When Cs2GeCl2At2 (space group I4/mmm, No. 139) is calculated with PBEsol, the bulk modulus is 16 GPa. We ran r2SCAN+rVV10 on WReS2Se2 (space group P-6m2, No. 187) and found that its energy of formation is -0.5 eV/atom. We ran HSE06 on Mg2GeO4 (space group P-3m1, No. 164) and found that its calculated smallest direct gap is 5.330 eV. As measured, Mg2GeO4 (spinel, Fd-3m) has an optical gap of 5.1 eV (film, spectroscopic ellipsometry). When Cr3C2 (space group Cmcm, No. 63) (+1.2% uniaxial strain along [010]) is calculated with HSE06, the volume is 9 Å³/atom. In the lab, unstrained Cr3C2 (Pnma) shows a volume of 8.98 Å³/atom (diffraction). We ran r2SCAN+D3(BJ)-ATM on C3H5N9 (space group P-1, No. 2) (+3% biaxial strain in the (001) plane) and found that its hole mass (harmonic mean over directions) is 5.611 m_e, its energy relative to the unstrained cell is 1.966 meV/atom and its mean in-plane stress, positive in tension is 1.046 GPa. When Hf4Nb4Mo (space group I4/mmm, No. 139) (+2.4% uniaxial strain along [100]) is calculated with PBEsol, the volume is 19 Å³/atom. We ran MACE-MPA-0 (machine-learned potential) on CrFe3 (space group Pm-3m, No. 221) and found that its energy of formation is 0.1 eV/atom. When TaGe2 (space group I4/mmm, No. 139) is calculated with WC, the density of states within about 0.2 eV of the Fermi level is 0.279 states/eV per atom and the mean Fermi velocity is 7.802 10⁵ m/s. We ran r²SCAN on RuMo4Ni (space group P3m1, No. 156) (at 10 GPa) and found that its lattice constant a is 2.692 Å, its lattice constant c is 13.54 Å, its density is 10.62 g/cm³, its mean distance to the nearest neighbour is 2.652 Å, its shortest distance from Mo to its first shell of neighbours is 2.602 Å and its longest distance from Mo to its first shell of neighbours is 2.900 Å. We ran r²SCAN on MgAu2F8 (space group I422) and found that its median energy of the optical transitions is 7.046 eV. We ran r²SCAN on Zn3In3Si2TaO14 (space group P321, No. 150) and found that its mean electron mass is 0.35 m_e. When Mg2In2S3Te2 (space group P-3m1, No. 164) is calculated with HSE06+D3, the calculated smallest direct gap is 2.373 eV. We ran PBEsol on MnAgGa2Te4 (space group I-42m, No. 121) and found that its lowest optical phonon at the zone centre (negative if imaginary) is 39.58 cm⁻¹. We ran SOGGA on C5FeO5 (space group C2/c, No. 15) and found that its calculated smallest direct gap is 3.660 eV. When V2ReS4Se2 (space group P3m1, No. 156) (on the lattice of Ta2ReS4Se2) is calculated with optB88-vdW, the calculated band gap is 0.0 eV. When Y6Rh2Al5GaGe4 (space group Amm2, No. 38) is calculated with HSE06, the volume is 20 Å³/atom. We ran EAM (force field) on Co2PtFe8 (space group C2/m) (remark: without LO-TO splitting) and found that its top optical phonon is 305 cm-1. We ran r²SCAN on Ag2F3 (space group R-3c, No. 167) (started as R-3c) and found that its density of states within about 0.2 eV of the Fermi level is 0.422 states/eV per atom. When C14H14N4O6 (space group P-1, No. 2) (at 4.5 GPa) is calculated with GLLB-SC, the hole mass (harmonic mean over directions) is 1.909 m_e. We ran PBEsol on TaVCo6 (space group Pmm2, No. 25) and found that its energy of formation is -0.2 eV/atom. We ran r²SCAN on La6Sn3Se2 (space group I4/mmm) and found that its volume is 36 Å³/atom. We ran LDA on TiW2Mn (space group P4/nmm) and found that its reflectance at 589 nm is 60.44 %, its refractive index at 589 nm is 4.214, its extinction coefficient at 589 nm is 3.928, its refractive index at 193 nm is 0.971 and its extinction coefficient at 193 nm is 2.957. When ZrNbCN (space group Pmma, No. 51) is calculated with r²SCAN, the volume is 12 Å³/atom. We ran HSE06+D3 on Kr (space group P63/mmc, No. 194) (+2% uniaxial strain along [1-100]) and found that its calculated band gap is 8.6 eV. In the lab, unstrained Kr (solid, Fm-3m) shows a band gap of 11.7 eV (20 K, optical absorption). We ran PET-MAD-S 1.6 (machine-learned potential) on CaAl2Po4 (space group I422, No. 97) and found that its bulk modulus is 25 GPa. When MgFeRh4Al2 (space group P4/mmm) is calculated with HSE06 (remark: without LO-TO splitting), the top optical phonon is 392 cm-1. When L12 TiCo3 is calculated with PBEsol+DMFT, the largest lasting moment of a d shell in the paramagnet is 0.341 μB, the largest instantaneous moment of a d shell is 1.615 μB and the mass enhancement of the quasiparticles is 1.631. When TiSi3NbC5 (space group P3m1) (+1% uniaxial strain along [0001], other dimensions held) is calculated with CHGNet 0.3.0 (machine-learned potential), the energy relative to the unstrained cell is 0.789 meV/atom and the uniaxial stress, positive in tension is 2.236 GPa. When Sc8C2N2Se3S (space group C2/m) (-4.5% biaxial strain in the (001) plane, other dimensions held) is calculated with r²SCAN, the mean distance to the nearest neighbour is 2.344 Å, the shortest distance from N to its first shell of neighbours is 2.250 Å and the longest distance from N to its first shell of neighbours is 2.277 Å. When delafossite YCuO2 (space group R-3m, No. 166) is calculated with r²SCAN, the bulk modulus is 128 GPa. We ran PET-OMAD-S (machine-learned potential) on BaCaCdSb2 (space group Cmc21) and found that its volume is 32 Å³/atom. We ran HSE06 on CaEuFe4Si4 (space group Cmmm, No. 65) (-3% biaxial strain in the (010) plane, other dimensions held) and found that its net moment is 1.8 μB/atom.